DFT results

Compound & Symmetry & System & Method & Cell volume per atom [Å³/atom] & experiment \\
\hline
Fe$_9$Al$_2$In & P$\bar{3}$m1 & - & HSE06 hybrid DFT & 13.6 & - \\
In$_6$GaSb$_7$ & R3 & - & DFT (PBEsol) & 33.7 & - \\
In$_3$Al$_2$GaN$_5$As & Cm & uniaxial [010] strain of -1.5% & DFT (PBEsol) & 14.5 & - \\
Cd₄SSeTe₂ & Amm2, No. 38 & - & PET-OMat-S (machine-learned potential) & 32.0 & - \\
Nb$_7$Ni & R$\bar{3}$m & uniaxial [11$\bar{2}$0] strain of +0.5% & PET-OMat-S (machine-learned potential) & 17.5 & - \\
CSe$_2$ & Cmce & - & r2SCAN+rVV10 & 28.3 & - \\
KMg$_4$As$_3$ & P4/mmm & - & r2SCAN meta-GGA & 25.4 & - \\
LaFCl2 & P63/mmc & -1.6% biaxial strain in the (0001) plane & rev-vdW-DF2 & 23.6 & - \\
InAsS$_2$ & R$\bar{3}$m & - & DFT (PBEsol) & 22.8 & - \\
Zr$_3$Se$_5$Te & R3 & - & rev-vdW-DF2 & 26.1 & - \\
CrSi & P212121 & - & MACE-MPA-0 (machine-learned potential) & 12.5 & CrSi (P213): volume = 12.33 Å³/atom (diffraction) \\
HfZrTiN$_3$ & Cm & - & r2SCAN meta-GGA & 11.1 & - \\
Ga3AsTe3 & R3m & at 1.5 GPa & DFT (PBEsol) & 24.7 & - \\
GeH2ClI & Pna21 & - & PET-MAD-S 1.6+D3(BJ) (machine-learned potential) & 24.2 & - \\
AlSiO$_3$ & P$\bar{3}$1m & biaxial ε$_∥$ = +1%, (0001) plane & r2SCAN meta-GGA & 10.9 & - \\
Mo$_4$CoRh & F$\bar{4}$3m & - & SevenNet-l3i5 (machine-learned potential) & 15.9 & - \\